Calculated properties

When ZrO2 (P21/c) at ambient pressure is measured, the volume is 11.73 Å³/atom (298 K, diffraction). With HSEsol, we obtain for rutile-type ZrO2 (P42/mnm) (under 2 GPa pressure) a mean atomic volume of 12.4 Å³/atom.
Calculations on orthorhombic ordered Sn0.25Si0.25Ge0.5 (Pmm2) (under 4.5 GPa pressure) with MS0 yield a mean atomic volume of 23.4 Å³/atom.
With EAM (force field), we obtain for rhombohedral W4Ti3 (R3m) a mean atomic volume of 16.7 Å³/atom.
As measured, CuInSe2 (I-42d) has a volume of 24.24 Å³/atom (diffraction). With DFT-PBEsol, we obtain for CuAu-ordered CuInSe2 a mean atomic volume of 24.1 Å³/atom.
Calculations on rhombohedral CoPdNi2 (R3m) (under biaxial strain of +2.4% in the (0001) plane) with DFT-r2SCAN yield a mean atomic volume of 12.2 Å³/atom.
With DFT (LDA), we obtain for 3R-NbS2 (R3m) a mean atomic volume of 18.0 Å³/atom.
With rVV10, we obtain for monoclinic C2Cl4S2 (P21/c) (under 3 GPa pressure) a mean atomic volume of 18.6 Å³/atom.
Calculations on rhombohedral BaCN2 (R-3m) with DFT (LDA) yield a mean atomic volume of 19.3 Å³/atom.